Computed values

La3Pd4Cu4 (space group Immm), +1% uniaxial strain along [100] by GGA-PBEsol => V/N 19 Å³/atom
L10 IrNb, [001] axis strained uniaxially by +2% by HSE06 => V/N 16 Å³/atom; vs measured: unstrained IrNb (P4/mmm): volume = 15.65 Å³/atom (diffraction)
RhTiV (space group P2/c), at 20 GPa by HSE06 => V/N 13 Å³/atom
Co2GeRe (space group Fm-3m) by GGA-PBEsol => V/N 12 Å³/atom
V2Fe3Pt3 (space group Pmmm) by GGA-PBEsol (remark: doubtful) => V/N 13 Å³/atom
BeZn4Se5 (space group I-4) by PBEsol+D3(BJ) => V/N 21 Å³/atom
Sn2Te3 (space group R-3m), biaxially strained by +1.2% in the (0001) plane by LDA => V/N 31 Å³/atom
SSc2Te2 (space group R-3m) by rev-vdW-DF2 => V/N 25 Å³/atom